{"compound": "wurtzite indium nitride (101̄0)", "system": "15.5 Å thick", "method": "optB88-vdW", "calculated lowest direct band-gap energy E_dir [eV]": 0.217, "experiment": "bulk InN (P63mc): band gap 0.7 eV (300 K, direct)"}
{"compound": "disilicon dinitride oxide (010)", "space_group": "Cmc2₁", "system": "11.0 Å thick", "method": "HSE06@PBE", "calculated lowest direct band-gap energy E_dir [eV]": 4.780}
{"compound": "chalcopyrite magnesium silicon nitride (110)", "space_group": "I4̄2d", "system": "4.9 Å thick", "method": "PBE0@PBE", "calculated lowest direct band-gap energy E_dir [eV]": 4.229, "experiment": "MgSiN2 (Pna21): smallest direct gap 6.35 eV (film, optical transmittance)"}
{"compound": "HfSnSe4", "space_group": "C2/m", "method": "HSE06@PBE", "calculated lowest direct band-gap energy E_dir [eV]": 1.504}
{"compound": "ordered LiTa₀.₅Nb₀.₅O₃", "space_group": "R3̄", "method": "PBE0@PBE", "calculated lowest direct band-gap energy E_dir [eV]": 5.591}
{"compound": "Li₂MgZrO₄ (100)", "space_group": "I4̄m2", "system": "4.2 Å thick", "method": "r2SCAN", "calculated lowest direct band-gap energy E_dir [eV]": 4.375}
{"compound": "HfS3", "space_group": "P21/m", "system": "sheet, 1 layer", "method": "r²SCAN+D3(BJ)", "calculated lowest direct band-gap energy E_dir [eV]": 1.499, "experiment": "HfS3 (monoclinic ZrSe3-type, P21/m): smallest direct gap 2.3 eV (nanostructure, UV-vis-NIR absorption)"}
{"compound": "BiSb₃Se₃Te₃", "space_group": "Cm", "system": "nanosheet, 1 ML", "method": "HSE06@PBE", "calculated lowest direct band-gap energy E_dir [eV]": 1.484}
{"compound": "BaSrHgAs₂ (112̄0)", "space_group": "P3m1", "system": "6.9 Å thick", "method": "PBEsol", "calculated lowest direct band-gap energy E_dir [eV]": 0.969}
{"compound": "cubic CsO₄Cl (001)", "system": "8.1 Å thick", "method": "PBE0@PBE", "calculated lowest direct band-gap energy E_dir [eV]": 8.098}
{"compound": "YPbPS (110)", "space_group": "P4/mmm", "system": "8.7 Å thick", "method": "rev-vdW-DF2", "remark": "doubtful: the gap is so narrow that the bands may be crossed or inverted", "calculated lowest direct band-gap energy E_dir [eV]": 0.088}
{"compound": "corundum-type indium oxide (0001)", "system": "7.4 Å thick", "method": "revPBE", "calculated lowest direct band-gap energy E_dir [eV]": 1.655, "experiment": "bulk In2O3 (Ia-3): band gap 2.93 eV (single crystal, photoelectron spectroscopy)"}